Computed values

compound, space group, system, functional, remark, computed E_gap [eV], experimental value
CaH2, P42/mnm, at 16 GPa, HSE06@PBE, -, 2.59, -
Al10WNb, No. 149, "+3% biaxial strain in the (0001) plane, other dimensions held", PW91, -, 0.00, -
ordered MoS0.5Se1.5, No. 156, +1.2% uniaxial strain along [0001], GFN1-xTB (tight binding), doubtful: it relaxed to a cell whose proportions differ from the given one's by over 8%, 0.43, -
VTi2HfO8, No. 6, +2.4% uniaxial strain along [100], DFT (LDA), -, 0.00, -
RbNaHI, P4mm, +1% uniaxial strain along [001], HSE06@PBE, -, 4.27, -
ZnTe, F-43m, "+2% biaxial strain in the (111) plane, other dimensions held", DFT-HSE06, -, 1.55, unstrained ZnTe (F-43m): band gap = 2.39 eV (2 K)
tetragonal Ruddlesden-Popper Hf2Sr3O7, No. 139, -, PBE0, -, 6.03, -
Rb2CaSnIBr5, Pmmm, -, optB86b-vdW, -, 1.08, -
Sn3Ti5, No. 193, +1.2% biaxial strain in the (0001) plane, DFT-PBE, -, 0.00, -
WCrO6, P21/m, +1% biaxial strain in the (001) plane, DFT (LDA), -, 1.04, -
Pb3Sn2CGe4, No. 160, -, DFT-PBEsol, -, 0.00, -
PbCdSSe, No. 8, -, DFT-PBE, -, 1.27, -